{"compound": "WMo3S8 (tungsten molybdenum sulfide)", "space_group": "No. 25", "system": "neutral Mo vacancy (site 3 of 3), 24-atom supercell", "method": "PBE+D3(BJ)", "average outward relaxation of the first-neighbor shell around the defect [Å]": -0.016, "displacement d_max of the most displaced host atom [Å]": 0.030}
{"compound": "LaB6 (lanthanum boride)", "space_group": "No. 221", "system": "neutral C interstitial defect, 28-atom supercell", "method": "DFT (PBEsol)", "displacement d_max of the most displaced host atom [Å]": 0.622}
{"compound": "Al3GaP2As2", "space_group": "No. 6", "system": "substitutional Si on the Ga site, 1 out of 4", "method": "DFT-LDA", "remark": "doubtful", "net magnetic moment of the simulation cell (spin only) [μ_B]": 0.155, "largest local magnetic moment (spin contribution) [μ_B]": 0.046}
{"compound": "BiSbTe3", "space_group": "R3m", "system": "sheet, 2 layers", "method": "MACE-MPA-0+D3(BJ) (machine-learned potential)", "energy of cleavage [J m-2]": 0.50}
{"compound": "Al-Cu compound Al2Cu", "space_group": "No. 12", "system": "(100)-oriented surface, 11.9 Å thick layer", "method": "DFT-LDA", "remark": "doubtful: it includes the strain energy of another functional's geometry", "γ_surf [J m-2]": 1.28}
{"compound": "Al8BC5", "space_group": "No. 166", "system": "neutral C on the Al site (site 3 of 4), 42-atom host supercell, chemical potentials taken from the elemental phases", "method": "PET-OMAD-S (machine-learned potential)", "E_f [eV]": 3.04}
{"compound": "InAl2As3", "space_group": "I-4m2", "system": "(100) surface, 6.1 Å film", "method": "DFT-LDA", "γ_surf [J m-2]": 0.85}
{"compound": "beta-CsCl", "system": "(001)-oriented surface, 13.8 Å thick layer", "method": "MACE-MPA-0 (machine-learned potential)", "γ_surf [J m-2]": 0.12}
{"compound": "YInN2", "space_group": "R-3m", "system": "neutral N vacancy, 28-atom cell", "method": "WC", "remark": "doubtful", "net magnetic moment of the simulation cell (spin only) [μ_B]": 0.080, "largest local magnetic moment (spin contribution) [μ_B]": 0.003}
{"compound": "ilmenite-type MgSnO3", "space_group": "R-3", "system": "(0001) surface, 4.7 Å film", "method": "DFT (PBEsol)", "electron affinity [eV]": 2.48}
{"compound": "Co2NiSi6 (cobalt nickel silicide)", "space_group": "No. 71", "method": "PET-OMat-S (machine-learned potential)", "mean atomic volume [A^3/atom]": 12.9}
{"compound": "Sb2Te3", "space_group": "No. 62", "system": "2D form, 2 layers thick", "method": "HSE03", "calculated direct band gap [eV]": 0.830}
{"compound": "LaIrSi3 (lanthanum iridium silicide)", "space_group": "No. 107", "method": "PET-MAD-S 1.6 (machine-learned potential)", "E_f [eV atom⁻¹]": -0.90}
{"compound": "Ga3InSeS3", "space_group": "No. 156", "system": "neutral In on the Ga site (site 1 of 3), 32-atom host supercell, chemical potentials taken from the elemental phases", "method": "PBE+D3(BJ)", "E_f [eV]": 0.28}
{"compound": "ZrTiSi2 (zirconium titanium silicide)", "space_group": "No. 11", "method": "r2SCAN meta-GGA", "DOS near EF (about ±0.4 eV) [states/eV per atom]": 0.318}
{"compound": "rhombohedral Al4C3", "space_group": "R-3m", "system": "(11-20) surface, 8.3 Å film", "method": "PBE+D3(BJ)", "calculated band-gap energy [eV]": 0.96, "lab value": "bulk Al4C3 (R-3m): band gap = 2.0 eV (approximate value)"}
{"compound": "alpha-Ta2C", "space_group": "No. 164", "method": "DFT (PBEsol)", "lattice parameter a [Å]": 3.096, "c [Å]": 4.926, "lab value": "a = 3.091 Å (α, hexagonal)"}
{"compound": "w-BN", "system": "(10-10)-oriented surface, 13.2 Å thick layer", "method": "HSE06@PBE", "calculated direct band gap [eV]": 6.215, "lab value": "BN (hexagonal (layered), P63/mmc): smallest direct gap = 6.42 eV (film, 300 K, photocurrent excitation spectroscopy)"}
{"compound": "TaNbTe8", "space_group": "P422", "method": "PET-OMat-S (machine-learned potential)", "mean atomic volume [A^3/atom]": 30.0}
{"compound": "S", "space_group": "No. 221", "method": "MACE-MPA-0 (machine-learned potential)", "elastic constant C11 [GPa]": 78.07, "elastic constant C12 [GPa]": 108.0, "elastic constant C44 [GPa]": 19.98}
{"compound": "HfCo2Si (hafnium cobalt silicide)", "space_group": "No. 123", "system": "(110)-oriented surface, 3.9 Å thick layer", "method": "PET-OMat-S (machine-learned potential)", "γ_surf [J m-2]": 1.48}
{"compound": "tetragonal perovskite RuSrO3", "space_group": "No. 140", "method": "SCAN", "DOS near EF (about ±0.4 eV) [states/eV per atom]": 0.284, "spin polarisation near the Fermi level [%]": -85.02, "largest local magnetic moment (spin contribution) [μ_B]": 1.414, "lab value": "RuSrO3 (Pnma): ordered moment = 1.4 μB (for Ru, at a low temperature, by neutron diffraction, on a powder)"}
{"compound": "BaAl2Te4 (barium aluminum telluride)", "space_group": "No. 97", "system": "(100)-oriented surface, 12.7 Å thick layer", "method": "PBE+D4", "electron affinity [eV]": 3.56}
{"compound": "TaSiC2", "space_group": "No. 156", "system": "neutral Si on the Ta site (site 2 of 2), 32-atom supercell", "method": "DFT (PBE)", "DOS near EF (about ±0.4 eV) [states/eV per atom]": 0.305}
{"compound": "K3TaNbSbO9", "space_group": "Amm2", "method": "DFT (PBE)", "effective mass of electrons [m_0]": 0.45}
{"compound": "CuBiOTe", "space_group": "P4/nmm", "system": "(100) surface, 4.1 Å film", "method": "r2SCAN meta-GGA", "ionization potential (IP) [eV]": 3.85}
{"compound": "BiTeCl", "space_group": "No. 186", "system": "substitutional Sb on the Te site, +4.5% biaxial strain in the (0001) plane (indexed on the ordered cell), 25% Sb doping", "method": "PBE+D4", "remark": "doubtful", "net magnetic moment of the simulation cell (spin only) [μ_B]": 0.225, "largest local magnetic moment (spin contribution) [μ_B]": 0.055}
{"compound": "GeSi2N4", "space_group": "Pm", "system": "C substituting for N (site 2 of 8), 1 in 16", "method": "DFT (PBEsol)", "net magnetic moment of the simulation cell (spin only) [μ_B]": 1, "largest local magnetic moment (spin contribution) [μ_B]": 0.229}
{"compound": "MgZnSiO4", "space_group": "Imma", "system": "Al substituting for Si, 1 in 8", "method": "DFT-LDA", "remark": "doubtful: it includes the strain energy of another functional's geometry", "substitution energy E_sub [eV]": 0.59}
{"compound": "Bi2Li2Se3S", "space_group": "No. 44", "system": "(100)-oriented surface, 8.4 Å thick layer", "method": "DFT-LDA", "ionization potential (IP) [eV]": 5.02}
{"compound": "In2PAs", "space_group": "No. 198", "method": "PET-OMat-S (machine-learned potential)", "Hill-averaged shear modulus GH [GPa]": 25.51, "Hill-averaged Young's modulus [GPa]": 65.38, "elastic constant C11 [GPa]": 85.53, "elastic constant C12 [GPa]": 32.04, "elastic constant C44 [GPa]": 24.72, "Voigt-Reuss-Hill Poisson ratio ν_VRH": 0.281}
{"compound": "FeSi-type ReSi", "system": "(001)-oriented surface, 9.5 Å thick layer", "method": "r2SCAN+rVV10", "DOS near EF (about ±0.2 eV) [states/eV per atom]": 0.528}